Simulation summary

Al$_{2}$BAs$_{3}$ (I$\bar{4}$m2), -1.5% biaxial strain parallel to (110)
functional: PBEsol
volume: 19.3 A^3/atom

sinoite (disilicon dinitride oxide), uniaxial [010] strain of +3%
functional: PBEsol
E(ε) − E(0): 7.031 meV atom⁻¹
uniaxial normal stress (compression negative): 6.546 GPa

CsCl-type RhGa
functional: PBEsol
density of states within about 0.2 eV of the Fermi energy: 0.421 states/eV per atom
⟨v$_{F}$⟩: 4.707 10⁵ m/s
G$_{H}$: 63.57 GPa
E$_{Hill}$: 173.4 GPa
elastic tensor component C$_{11}$: 271.2 GPa
elastic tensor component C$_{12}$: 182.5 GPa

zinc-blende InP (F-43m), -1.5% biaxial strain in the (001) plane
functional: GLLB-SC
harmonic average of the effective mass of holes over crystal directions: 0.184 m₀
measured: unstrained InP (F-43m): hole mass = 0.56 m_e (300 K)

WVN$_{2}$ (P$\bar{6}$m2)
functional: LDA
density of states within about 0.2 eV of the Fermi energy: 0.452 states/eV per atom
⟨v$_{F}$⟩: 4.625 10⁵ m/s

face-centered tetragonal indium, under 2 GPa
functional: PBEsol
elastic tensor component C$_{13}$: 51.77 GPa
elastic tensor component C$_{33}$: 59.74 GPa
elastic tensor component C$_{44}$: 9.74 GPa
Poisson's ratio (Hill): 0.428
aggregate compressional wave velocity V$_{P}$: 2.912 km/s
v$_{t}$ (polycrystal): 1.035 km/s
measured: In (I4/mmm) at ambient pressure: C33 = 44.4 GPa (single crystal, 293 K), C44 = 6.55 GPa (single crystal, 293 K), longitudinal speed of sound = 2.46 km/s (298 K), transverse speed of sound = 0.74 km/s (293 K); In (tetragonal, I4/mmm) at ambient pressure: C13 = 41.5 GPa (single crystal), Poisson's ratio = 0.45

ScInSi$_{2}$O$_{7}$ (C2)
functional: r2SCAN
remark: doubtful: it includes the strain energy of another functional's geometry
E$_{form}$: -3.00 eV/atom

C40 tantalum disilicide (P6$_{2}$22)
functional: PET-OMAD-S (machine-learned potential)
incompressibility: 179 GPa
measured: bulk modulus = 192.5 GPa (295 K, resonant ultrasound spectroscopy)

AlB2-type vanadium diboride (P6/mmm), under 10 GPa
functional: PBE
volume: 7.6 A^3/atom
measured: VB2 (P6/mmm) at ambient pressure: volume = 7.82 Å³/atom (diffraction)

perovskite barium tin oxide, under 10 GPa
functional: PBEsol
theoretical band gap E$_{g}$: 1.52 eV
measured: BaSnO3 (cubic perovskite, Pm-3m) at ambient pressure: band gap = 2.95 eV (single crystal, optical transmission)

TaSiC2 (R3m)
functional: optB88-vdW
density of states within about 0.2 eV of the Fermi energy: 0.389 states/eV per atom
⟨v$_{F}$⟩: 3.690 10⁵ m/s

L10 AuCu (P4/mmm), under 12 GPa
functional: r2SCAN
volume: 13.7 A^3/atom
measured: AuCu (P4/mmm) at ambient pressure: volume = 14.39 Å³/atom (diffraction)